DFT results

C54 TiGe<sub>2</sub> [Fddd], (100)-plane biaxial strain: -2% by PET-OMat-S (machine-learned potential) => lowest zone-center optical phonon frequency (negative if imaginary) 91.17 1/cm
VRh [Cmcm] by MACE-MPA-0 (machine-learned potential) => mean atomic volume 13.7 Å3/atom; vs measured: VRh (P4/mmm): volume = 13.58 Å³/atom (diffraction)
KPN2 [Fd-3m] by rVV10 => mean atomic volume 13.1 Å3/atom
Co<sub>4</sub>MnFe<sub>3</sub> [Im-3m] by MEAM (force field) => arithmetic mean of the Voigt and Reuss shear moduli 73.93 GPa, polycrystalline Young's modulus (Hill) 198.2 GPa, maximum zone-centre vibrational frequency of the computational cell 306.9 1/cm, mixing energy relative to CoFe and CoMn in the Pm-3m structure -7.166 meV/atom, ν<sub>H</sub> 0.341, polycrystalline longitudinal sound velocity 6.107 km/s
Fr2NaTlF6 [Fm-3m] by PET-MAD-S 1.6 (machine-learned potential) => mean atomic volume 18.7 Å3/atom
InAl<sub>4</sub>P<sub>5</sub> [Imm2], +2.25% [100]/[001] shear strain by DFT (r2SCAN) => energy relative to the unstrained structure 2.092 meV/atom, tangential stress 1.388 GPa
Sc3InN4 [Pm-3m], -2% uniaxial strain along [111] by DFT (r2SCAN) => mean atomic volume 11.7 Å3/atom
Ba4LiZn [P4/mmm] by PET-OMat-S (machine-learned potential) (remark: without LO-TO splitting) => highest-frequency Γ mode without LO–TO splitting 212 1/cm
GaAl4Sb3As2 [R3m] by DFT (r2SCAN) => E<sub>form</sub> -0.34 eV/atom
MgMoPt<sub>6</sub> [P4/mmm] by optB86b-vdW => E<sub>form</sub> -0.46 eV/atom
Mo3GaC2 [P63/mmc], on the lattice of V3GaC2 by DFT (r2SCAN) => average nearest-neighbor distance 2.142 Å, mean first-shell distance at the Mo site 2.072 Å
Ga2SSeTe [Cm] by DFT (r2SCAN) => hole eff. mass (directional harmonic avg.) 0.674 m_0
Sr<sub>2</sub>P<sub>2</sub>O<sub>7</sub> [C2/m], +3.38% [001]/[010] shear strain by HSE06+BSE => E<sub>B</sub> of the lowest-lying direct exciton 0.965 eV, optical gap (lowest bright exciton) 6.021 eV, 589 nm refractive index with excitonic contributions included 1.701
Zn<sub>7</sub>S<sub>6</sub>Se [R3m] by DFT (r2SCAN) (remark: doubtful) => lattice thermal conductivity in the c direction at 300 K 16.86 W/(m·K)
Ca<sub>2</sub>PI [P-3m1] by TASK => hole eff. mass (directional harmonic avg.) 0.929 m_0
CdSiN2 [I-42d], at 6 GPa by DFT (r2SCAN) => calculated E<sub>g</sub> 2.37 eV
B<sub>4</sub>N<sub>2</sub>PAs [Pmm2] by TM => E<sub>form</sub> -0.11 eV/atom
SrMn<sub>2</sub>Bi<sub>2</sub> [P-3m1] by DFT (r2SCAN) (remark: not the ground state) => mean atomic volume 31.0 Å3/atom
HfZr2SiO8 [P-42m] by MACE-MPA-0 (machine-learned potential) => E<sub>form</sub> -3.39 eV/atom
LaAg5 [P6/mmm] by DFT (PBEsol) => ab-plane ρ × λ 22.97 10⁻¹⁶ Ω m², ρ<sub>0</sub> × λ (∥ c) 8.221 10⁻¹⁶ Ω m², ν<sub>H</sub> 0.349, polycrystalline longitudinal sound velocity 3.831 km/s, shear sound speed (polycrystalline) 1.845 km/s, Θ<sub>D</sub> (elastic) 225.8 K
Ag2InGaSe2Te2 [C2], +3% biaxial strain in the (001) plane by hybrid DFT (HSE06) => longest Se bond length in the first coordination shell 2.827 Å, ε<sub>⊥</sub> (normal to the (001) plane) -2.310 %
CsBaN<sub>3</sub>O<sub>6</sub> [R3] by DFT (PBEsol) (remark: without LO-TO splitting) => highest-frequency Γ mode without LO–TO splitting 1344 1/cm
TaAg<sub>2</sub>In [P4mm] by DFT-LDA => mean atomic volume 17.2 Å3/atom
Rb2InSbTe4 [P2/m] by DFT (r2SCAN) => mean atomic volume 36.9 Å3/atom